VMoNF5 in Pc by r2SCAN+rVV10 → largest atomic moment 1.59 μB, magnetisation 0.34 T, lead of parallel spins over the best other order 12 meV per magnetic atom
Li7V2O2Br9 in C2/m by r2SCAN+U+rVV10 (remark: the magnetic order is undecided) → largest atomic moment 1.54 μB, magnetisation 0.12 T, lead of parallel spins over the best other order 0.0 meV per magnetic atom
NaSrFeF6 in P-31c by r2SCAN+U (remark: the magnetic order is undecided) → largest atomic moment 4.10 μB, magnetisation 0.00 T, lead of parallel spins over the best other order 0.0 meV per magnetic atom
UCoAs2 in P4/nmm by r2SCAN (remark: the magnetic order is undecided) → largest atomic moment 2.00 μB, magnetisation 0.09 T, size of the spin polarisation at Fermi level 49 %, lead of parallel spins over the best other order -82 meV per magnetic atom [expt.: saturation moment per atom 0.45 μB]
K2MgPdF6 in Pmma by r2SCAN → largest atomic moment 1.42 μB, magnetisation 0.16 T
Zr2Co2BeSi in Pmc21 by r2SCAN → largest atomic moment 0.14 μB, magnetisation 0.01 T, size of the spin polarisation at Fermi level 1 %, lead of parallel spins over the best other order 0.0 meV per magnetic atom
Ba2NiFeO6 in R-3m by PBE+U (remark: the magnetic order is undecided) → largest atomic moment 2.56 μB, magnetisation 0.35 T, lead of parallel spins over the best other order 0.0 meV per magnetic atom
MnPt3Ge in P4/nmm by PBE → largest atomic moment 3.64 μB, magnetisation 0.00 T, size of the spin polarisation at Fermi level 0.0 %, lead of parallel spins over the best other order -229 meV per magnetic atom
vanadium(III) oxyfluoride in Ama2 by r2SCAN+rVV10 → largest atomic moment 1.57 μB, magnetisation 0.72 T, size of the spin polarisation at Fermi level 100 %, lead of parallel spins over the best other order 54 meV per magnetic atom
SrEuSn2O6 in Cmmm by r2SCAN (remark: the magnetic order is undecided) → largest atomic moment 6.69 μB, magnetisation 0.60 T, size of the spin polarisation at Fermi level 92 %, lead of parallel spins over the best other order 1 meV per magnetic atom
Li8Mn2ON4 in I4/m by r2SCAN+rVV10 → largest atomic moment 1.83 μB, magnetisation 0.00 T, lead of parallel spins over the best other order -58 meV per magnetic atom
CeIrGa in P4/nmm by r2SCAN → largest atomic moment 0.97 μB, magnetisation 0.23 T, size of the spin polarisation at Fermi level 18 %, lead of parallel spins over the best other order 0.0 meV per magnetic atom
ThV2O6 in P4/mmm by r2SCAN (remark: the magnetic order is undecided) → largest atomic moment 0.80 μB, magnetisation 0.21 T, size of the spin polarisation at Fermi level 100 %, lead of parallel spins over the best other order 2 meV per magnetic atom
LiCoPdF6 in P-31c by PBE → largest atomic moment 2.75 μB, magnetisation 0.23 T, size of the spin polarisation at Fermi level 100 %, lead of parallel spins over the best other order 38 meV per magnetic atom
CaCu5-type lanthanum pentanickel by r2SCAN → largest atomic moment 0.49 μB, magnetisation 0.25 T, size of the spin polarisation at Fermi level 56 %, lead of parallel spins over the best other order 26 meV per magnetic atom
ReCl4 in Cmce by r2SCAN+rVV10 → largest atomic moment 1.55 μB, magnetisation 0.00 T, lead of parallel spins over the best other order -86 meV per magnetic atom
EuCuAs in I4_1md by PBE → largest atomic moment 6.75 μB, magnetisation 1.28 T, size of the spin polarisation at Fermi level 100 %, lead of parallel spins over the best other order 25 meV per magnetic atom [expt.: EuCuAs (P63/mmc): ordered moment 6.95 μB (for Eu, at 1.5 K, by neutron diffraction, on a powder); EuCuAs (hexagonal BeZrSi-type, P63/mmc): saturation moment per atom 2.353 μB (single crystal, in a saturating field, 2 K, magnetometry)]
FeGa2 in Fmmm by r2SCAN → largest atomic moment 2.46 μB, magnetisation 0.00 T, size of the spin polarisation at Fermi level 0.0 %, lead of parallel spins over the best other order -55.1 meV per magnetic atom
Fe4NiAl8 in R-3m by r2SCAN → largest atomic moment 2.45 μB, magnetisation 0.00 T, size of the spin polarisation at Fermi level 0.0 %, lead of parallel spins over the best other order -8 meV per magnetic atom
Co2SeCl2 in I-4m2 by r2SCAN → largest atomic moment 2.35 μB, magnetisation 0.00 T, lead of parallel spins over the best other order -111 meV per magnetic atom
GdB5O9 in P1 by r2SCAN (remark: the magnetic order is undecided) → largest atomic moment 6.86 μB, magnetisation 0.66 T, lead of parallel spins over the best other order 0.0 meV per magnetic atom
FeCrVO7 in C2/m by r2SCAN+U (remark: the magnetic order is undecided) → largest atomic moment 3.94 μB, magnetisation 0.00 T, lead of parallel spins over the best other order -27 meV per magnetic atom
iron antimonate in Cm by r2SCAN+U → largest atomic moment 4.01 μB, magnetisation 0.29 T, lead of parallel spins over the best other order -75 meV per magnetic atom
O3-NaVO2 by PBE → largest atomic moment 1.34 μB, magnetisation 0.00 T, size of the spin polarisation at Fermi level 0.0 %, lead of parallel spins over the best other order -66 meV per magnetic atom [expt.: NaVO2 (C2/m): ordered moment 0.98 μB (powder, for V)]
RbV2O4 in I4/mmm by r2SCAN → largest atomic moment 1.00 μB, magnetisation 0.00 T, size of the spin polarisation at Fermi level 0.0 %, lead of parallel spins over the best other order -9 meV per magnetic atom
LiFeSnO4 in Cmc21 by r2SCAN+U → largest atomic moment 3.99 μB, magnetisation 0.00 T, lead of parallel spins over the best other order -7 meV per magnetic atom
CoF2 in C2/m by r2SCAN+U (remark: the magnetic order is undecided) → largest atomic moment 2.66 μB, magnetisation 0.59 T, lead of parallel spins over the best other order -10 meV per magnetic atom [expt.: CoF2 (P42/mnm): ordered moment 2.57 μB (for Co, at a low temperature)]
MnIrP in F-43m by r2SCAN → largest atomic moment 3.17 μB, magnetisation 0.00 T, size of the spin polarisation at Fermi level 0.0 %, lead of parallel spins over the best other order -19 meV per magnetic atom
potassium tetrafluoromanganate(III) in P2_1/c by r2SCAN+U (remark: the magnetic order is undecided) → largest atomic moment 3.27 μB, magnetisation 0.54 T, lead of parallel spins over the best other order 0.0 meV per magnetic atom [expt.: KMnF4 (phase not stated): ordered moment 2.83 μB (for Mn, 1.5 K, neutron powder diffraction)]
Co2(AsO4)Cl in P2_1/m by PBE → largest atomic moment 2.41 μB, magnetisation 0.00 T, lead of parallel spins over the best other order -31 meV per magnetic atom
LiMnFe2S4 in I-42m by r2SCAN → largest atomic moment 4.04 μB, magnetisation 0.29 T
BaGdAuSe3 in Cmcm by r2SCAN (remark: the magnetic order is undecided) → largest atomic moment 6.98 μB, magnetisation 0.00 T, lead of parallel spins over the best other order 0.0 meV per magnetic atom